Computed values

According to r2SCAN+rVV10, rhombohedral cobalt metagermanate (CoGeO3) (space group R32) has a highest spin magnetic moment among all atomic sites of 2.589 μ_B. As measured, CoGeO3 (C2/c) has an ordered moment of 2.86 μB (single crystal, for Co, 3 K, single-crystal neutron diffraction).
At the TM level, tetragonal Fe12Pt3Co (space group P4/mmm) shows a calculated bandgap of 0.00 eV.
According to HSE06, monoclinic Ta2BaSe2S4 (space group Cm) has a unit-cell parameter a of 11.88 Å, a lattice parameter b of 4.720 Å, a c lattice constant of 9.550 Å, a mass density of 5.194 g cm⁻³, an average nearest-neighbor distance of 2.426 Å and a lattice parameter β (conventional cell) of 110.3 deg.
At the PBEsol level, Pb2CdSn3S6 (space group C2/m) (-1% uniaxial strain along [100]) shows a longest S–neighbour distance in the first coordination sphere of 3.177 Å and an avg. transverse strain εT of 0.230 %.
At the r2SCAN level, tetragonal CdZnCs2As2 (space group P-4m2) shows a heat of formation of -0.51 eV per atom.
At the HSE06 level, Ni5GaP (space group P4/mmm) (-0.8% biaxial strain in the (100) plane) shows an average DOS within approximately ±0.2 eV of the Fermi level of 0.097 states/eV per atom, a total energy per atom referenced to zero strain of 1.422 meV per atom and a half-trace of the in-plane stress tensor (compression negative) of -2.579 GPa.
At the rMS-RPBEl level, full-Heusler GaCo2Zr (space group Fm-3m) (-1% equibiaxial strain in (001)) shows an average volume per atom of 13.6 Å³ per atom.
According to HSE06, CsPbGeO3F (space group P-6m2) has a heat of formation of -1.58 eV per atom.